DFT results

formula, space group, case, functional, remark, result, measured
cubic Hg3MgS4, "P-43m, No. 215", -, HISS, -, calculated smallest valence-to-conduction band gap at the same k-point 1.783 eV; mh* (harmonic average over directions) 0.354 m₀, -
Sr4MgZn3Ge4, Pmm2, -, r2SCAN meta-GGA, -, atomic volume 25.2 Å³ per atom, -
RbSmO2, R-3m, +1.5% uniaxial strain along [0001], DFT (PBEsol), -, total magnetic moment per atom 1.25 μ_B/atom, -
orthorhombic VMo3S8, "Cmcm, No. 63", -, rVV10, -, bulk modulus K 57 GPa, -
AlCo2Cu5, C2/m, -, EAM (force field), without LO-TO splitting, maximum zone-center phonon frequency (no LO-TO splitting) 312 1/cm, -
tetragonal cobalt monoboride, "I41/amd, No. 141", -, DFT (PBEsol), -, atomic volume 7.6 Å³ per atom, CoB (Pnma): volume 7.86 Å³/atom (diffraction)
trigonal Cu2MgCaAs2, "P-3m1, No. 164", -, r2SCAN+D3(BJ), doubtful: it includes the strain energy of another functional's geometry, formation energy from the elements -0.69 eV/atom, -
tetragonal Mo5W4Nb, "P4/mmm, No. 123", -, DFT (PBEsol), -, bulk modulus K 289 GPa, -
monoclinic NiCo3Zr4Si4, "Pm, No. 6", -, TPSS, -, calculated band gap Eg 0.00 eV, -
monoclinic Al3Y2Si2, "C2/m, No. 12", -1.2% equibiaxial strain in (100), r2SCAN+SOC, -, density of states within about 0.2 eV of the Fermi energy 0.279 states/eV per atom, -
rhombohedral magnesium telluride, "R3m, No. 160", -, DFT-LDA, -, atomic volume 33.1 Å³ per atom, MgTe (P63mc): volume 33.00 Å³/atom (diffraction)
Pb4Sn3Se2Te5, R3m, -0.75% biaxial strain in the (0001) plane, DFT (PBEsol), -, atomic volume 30.7 Å³ per atom, -